Simulation summary

zinc-blende AlAs in F-43m, -3% biaxial strain in the (110) plane by LDA → calculated E_gap 0.97 eV; vs measured: unstrained AlAs (F-43m): band gap 2.17 eV (300 K)
B2NAs in P-3m1, in the unit cell of B2NP by r²SCAN → density of states within about 0.2 eV of the Fermi energy 0.226 states/eV per atom
MnCoPdPt in Pmm2 by LDA (remark: not the ground state) → net magnetization 1.51 μ_B/atom
spinel FeCr2S4 in Fd-3m by PBEsol → average volume per atom 16.3 Å^3/atom; vs measured: volume 17.83 Å³/atom (diffraction)
WP in P6_3/mmc by r²SCAN → formation energy per atom 0.26 eV atom⁻¹
SrCaTi2O6 in P4/mmm by PBEsol → formation energy per atom -3.25 eV atom⁻¹
Cu2NiF5 in C2/c by r²SCAN → net magnetization 0.38 μ_B/atom
SrPt2As2 in P4/nmm by PBEsol → formation energy per atom -0.77 eV atom⁻¹
IrNi2Cu in Cmcm by MACE-MPA-0 (machine-learned potential) → average volume per atom 12.2 Å^3/atom
CsCaIBr2 in P4/mmm by PET-OMAD-S (machine-learned potential) (remark: without LO-TO splitting) → highest phonon wavenumber at q = 0 (without LO–TO splitting) 202 cm⁻¹
In2Ga3AlAs6 in P3m1 by PBE0 → calculated E_gap 1.49 eV
K2TaNbO6 in P4/mmm by MACE-MPA-0 (machine-learned potential) → average volume per atom 13.2 Å^3/atom
AgAuNi4Sn4 in Pm, under uniaxial strain of +2.4% in the [010] direction by SevenNet-l3i5 (machine-learned potential) → E_strained − E_unstrained 1.937 meV per atom, uniaxial tensile stress (negative in compression) 1.559 GPa
TiWRu2 in P4/mmm by PET-OMAD-S (machine-learned potential) → average volume per atom 14.3 Å^3/atom
FeCl2 in C2/m, in the unit cell of MnCl2 by r2SCAN+rVV10 → highest spin moment of any atom 3.610 Bohr magnetons; vs measured: unstrained FeCl2 (hexagonal, R-3m): ordered moment 4.4 μB (for Fe, neutron diffraction)
Li2La2Ti3O10 in I4/mmm, ε_biax = +2% in the (110) plane, all other strains zero by PBEsol → E_strained − E_unstrained 7.626 meV per atom, average in-plane stress (tensile positive) 5.626 GPa
TiAsCl in P3m1, +1% equibiaxial strain in (0001) by PBE+D3(BJ) (remark: without LO-TO splitting) → highest phonon wavenumber at q = 0 (without LO–TO splitting) 317 cm⁻¹
InGaBP3 in P3m1 by PBEsol → cell parameter a 3.725 angstrom, c-axis lattice parameter 9.371 angstrom, density ρ 4.250 g cm⁻³, mean nearest-neighbor separation 2.196 angstrom
Sn3Ge8Si3 in Cm, under uniaxial strain of +0.75% in the [001] direction by PBE → average volume per atom 25.6 Å^3/atom
Cs2MoNaF6 in Fm-3m by r²SCAN → net magnetization 0.30 μ_B/atom
gamma-Si3N4 in Fd-3m, -1.6% equibiaxial strain in (110) by r²SCAN → calculated E_gap 3.83 eV; vs measured: unstrained Si3N4 (c (cubic), Fd-3m): band gap 4.8 eV
NiSi2 in Fm-3m by LDA → density of states within about 0.2 eV of the Fermi energy 0.293 states/eV per atom, average Fermi velocity 6.702 10⁵ m/s, modulus of rigidity (Hill average) 54.34 GPa, Young's modulus (Voigt–Reuss–Hill average) 146.9 GPa, elastic tensor component C11 206.5 GPa, elastic tensor component C12 143.7 GPa
TaW3Mo3 in Cm by EAM (force field) → average volume per atom 16.1 Å^3/atom
BaHgAsF in P4/nmm by SevenNet-l3i5+D3(BJ) (machine-learned potential) → elastic tensor component C44 16.77 GPa, ν_VRH 0.331, polycrystalline P-wave velocity 3.109 km s⁻¹, polycrystalline shear wave velocity 1.563 km s⁻¹, Debye temperature from elastic constants 183.5 K